We ran VASP (PBEsol with hybrid band edges) on hexagonal 4H-SiC with Al at a doping level of 10^18.5 cm⁻³ (growth conditions: 2200 °C, anion share 1) and found that its log10 of the holes per cm³ is 16.22, its log10 of the compensating charge per cm³ is 15.18 and its supersaturation is -1.46 eV.
We ran r2SCAN on O8 Sr3 V2 [R-3m, No. 166] and found that its electronic permittivity by r2SCAN is 3.59.
Measurements on Mo1 O3 (orthorhombic alpha-Mo1 O3, Pnma) find a band gap of 3.2 eV. When Mo1 O3 [R3c, No. 161] is calculated with G₀W₀@r2SCAN, the computed band gap by G0W0 is 4.03 eV.
We ran PBE on a +2% strained surface of H–Si–O–Si(O)–OCH3 dimers and found that its strain and crowding energy is 0.44 eV per dimer and its ionisation energy is 4.05 eV.
When B1 Ir2 Zn2 [Amm2, No. 38] is calculated with r2SCAN, the energy of formation is -0.2 eV per atom.
When InAl3N4 [Pmn21] is calculated with r2SCAN, the energy of formation is -1.2 eV per atom.
We ran an estimate of Ce³⁺'s light (PBEsol ΔSCF and a learned potential's force constants, scaled to measurement) on Sr2MgGe2O7 [P-421m] and found that its estimated energy of Ce³⁺'s 5d-4f emission is 3.27 eV.
We ran a learned potential, on a structure that the potential relaxed and DFT didn't on Ni3Al2Si [Cmcm] and found that its volume by a learned potential, on a structure that it relaxed and DFT didn't is 11.42 Å³ per atom, its formation energy by a learned potential, on a structure that it relaxed and DFT didn't is -0.590 eV per atom and its energy above rivals by a learned potential, on a structure that it relaxed and DFT didn't is 30 meV per atom.
We ran HSE06 on Au1 H1 N2 Th2 [R3m, No. 160] and found that its computed least direct gap is 2.26 eV.
When Cs2 F6 Pb1 [P-3m1, No. 164] is calculated with r2SCAN, the volume is 20 Å³ per atom.
Experimentally, Ta5Si3 (I4/mcm) has a density of 13.06 g/cm³ (given as specific gravity). We ran r2SCAN+rVV10 on alpha-Ta5Si3 [I4/mcm, No. 140] and found that its density is 13.08 g/cm³, its energy above competing phases is -60 meV/atom, its cohesive energy is 7.70 eV/atom and its states at Fermi level is 0.33 per eV per atom.
When Al1 O6 Sr2 V1 [Fm-3m, No. 225] is calculated with evGW0, the computed band gap is 3.2 eV.
When interstitial H in NaSrPd4 [Cmmm] is calculated with LDA, the binding energy of one added H atom is 0.50 eV, the volume that one added H atom takes up is 4.1 Å³ and the change of the cell's net moment with one H atom added is 0.00 μB.
When defect chalcopyrite HgAl2Se4 is calculated with HSE06, the computed band gap is 2.4 eV.
We ran r2SCAN on Ho2 Pt1 Zn1 [Fm-3m, No. 225] (remark: 4f levels left out) and found that its computed band gap is 0.0 eV.
We ran VASP (RPBE) on Pd3Cu/Rh/Pt(111) and found that its d-band centre is -1.78 eV.
When Au1 La1 [Pm-3m, No. 221] is calculated with PBE, the density is 10.27 g/cm³, the cohesive energy is 4.42 eV/atom and the states at Fermi level is 0.90 per eV per atom.
When ZnTe:Li ([Li] = 10^18.3 cm⁻³, growth temperature 625 °C, anion share 0.8) is calculated with VASP (PBEsol with hybrid band edges) (remark: in holes, at the solubility limit), the log10 of the doping limit per cm³ is 17.49.
We ran the Bethe-Salpeter equation (on r2SCAN's bands) on beta-ZrNI (gap: HSE06) and found that its binding energy of the lowest singlet exciton by the Bethe-Salpeter equation is 0.281 eV, its height of the first bright exciton above the lowest singlet is 202 meV, its total oscillator strength of the first bright exciton is 0.79 per nm³ and its best-polarised oscillator strength of the first bright exciton is 1.2 per nm³.
When Co1 Ge1 [Pnma, No. 62] is calculated with r2SCAN, the net moment is 0.0 μB per atom.
When PdS6Cl2 [Cmce] is calculated with vdW-DF3-opt2, the volume is 23 Å³ per atom.
When Ca1 La3 [Pm-3m, No. 221] is calculated with PBE, the density is 5.00 g/cm³, the energy above competing phases is 66 meV/atom, the cohesive energy is 3.59 eV/atom and the states at Fermi level is 1.70 per eV per atom.
We ran r2SCAN on H8 Hf5 Sn3 [P4/mmm, No. 123] and found that its net moment is 0.0 μB per atom.
When InP: InP with 3 P removed, in charge state +1, structure 78e4fb is calculated with our DFT code (PBEsol), the energy from the start is 0.23 eV.
We ran r2SCAN on Ca2 H2 Te1 [P-3m1, No. 164] and found that its computed band gap is 1.6 eV.
When the (114) surface of YFeRhSi2 [I-4m2] (no spin) is calculated with r2SCAN+rVV10, the surface energy is 2.3 J/m².
Experimentally, K1 O3 V1 (Pbcm) has a volume of 15.87 Å³/atom (diffraction). When K1 O3 V1 [Pbcm, No. 57] is calculated with r2SCAN, the volume is 16 Å³ per atom.
When Si: silicon with 1 Pt and 1 H added, structure 152a02 is calculated with r2SCAN, the energy from the start is -0.98 eV.
When B4 W1(10-13) [P63/mmc, No. 194] is calculated with r2SCAN, the work function is 4.6 eV.
We ran r2SCAN on F6 Ga1 Rh1 [R-3, No. 148] and found that its volume is 12 Å³ per atom.
We ran r2SCAN on Ga1 O3 Sc1 [P63/mmc, No. 194] and found that its electronic permittivity is 4.12, its lowest optical vibration at Γ is 115 cm⁻¹ and its highest vibration at Γ, with the longitudinal shift is 720 cm⁻¹.
When Si2 Ti2 Y1 Zr1 [P4/nmm, No. 129] (temperature: 1600) is calculated with PET-OMat, the mean linear thermal expansion from 300 K to 1600 K in dynamics under a universal potential is 10.5 10⁻⁶/K and the largest less least expansion among the cell's axes, from 300 K to 1600 K, in dynamics under a universal potential is 2.0 10⁻⁶/K.